Computed values

Formula, Symmetry, Case, Theory, Remark, Result, measured
HfTiNi2Si2, Amm2, -1.5% biaxial strain in the (001) plane, MGGAC, -, "near-Fermi-level density of states (DOS, window half-width ≈ 0.2 eV) 0.462 states/eV per atom", -
Li2CdSnS4, I-42m, -, HSE06, -, V/N 22.7 Å³ per atom, "Li2CdSnS4 (Pmn21): volume = 22.48 Å³/atom (296 K, diffraction)"
Pu2Pt2Ge, P4/mbm, -, PBEsol, not the ground state, "near-Fermi-level density of states (DOS, window half-width ≈ 0.2 eV) 2.779 states/eV per atom; spin polarization near the Fermi level 85.99 %; isotropic shear modulus μ (Hill approximation) 32.95 GPa; Hill Young's modulus E_H 90.62 GPa; elastic stiffness coefficient c11 143.4 GPa; elastic stiffness coefficient c12 99.55 GPa", -
MnNi5Ga4, P4/mmm, -, r2SCAN, -, V/N 12.0 Å³ per atom, -
Mn3Sn, Pm-3m, -, r2SCAN+rVV10, not the ground state, V/N 16.4 Å³ per atom, Mn3Sn (P63/mmc): volume = 15.77 Å³/atom (diffraction)
RbCaClBr2, Cmcm, -, PET-MAD-S 1.6 (machine-learned potential), -, lowest optical-branch frequency at the BZ center (negative for an imaginary mode) 44.50 1/cm, -
TiAl2, Cmmm, +2.25% shear strain between [001] and [010], HSE06, -, "near-Fermi-level density of states (DOS, window half-width ≈ 0.2 eV) 0.301 states/eV per atom", -
2H-WTe2, -, +0.75% uniaxial strain along [11-20], r2SCAN+rVV10, -, strain averaged over the two transverse directions -0.140 %, -
NbPtAg3Pd, C2/m, -, SevenNet-0 (machine-learned potential), -, ΔE_f -0.14 eV/atom, -
Sc2CrMnCSi2, Cm, Cm order with 100% unlike pairs, r2SCAN, doubtful, lattice constant a 10.43 Å; lattice parameter b 3.585 Å; length of lattice vector c 6.696 Å; density 4.330 g/cm^3; mean distance to the closest neighbouring atom 2.158 Å, -
FeNi2Ga, P4/mmm, at 5 GPa, rVV10, -, V/N 11.7 Å³ per atom, -
Y2GaAl4Si, Amm2, +1.5% biaxial strain in the (001) plane, HSE06, -, "near-Fermi-level density of states (DOS, window half-width ≈ 0.2 eV) 0.198 states/eV per atom; mean in-plane normal stress in the tension-positive convention 1.016 GPa", -
LiAg3C4N4S4, P1, -, PBEsol, -, ΔE_f 0.11 eV/atom, -
PtNi6Cu, P4/mmm, -, r2SCAN+rVV10, -, net magnetization 0.59 μ_B/atom, -
BaCaMn4As4, Pm, -1% biaxial strain in the (001) plane, PBEsol, -, "near-Fermi-level density of states (DOS, window half-width ≈ 0.2 eV) 0.708 states/eV per atom; largest local magnetic moment (spin contribution) 2.767 μ_B; strain energy per atom 1.077 meV per atom; mean in-plane normal stress in the tension-positive convention -0.915 GPa", -
Pb3CdSe4, Amm2, at 4 GPa, G0W0+BSE, -, median energy of optical excitations 2.925 eV, -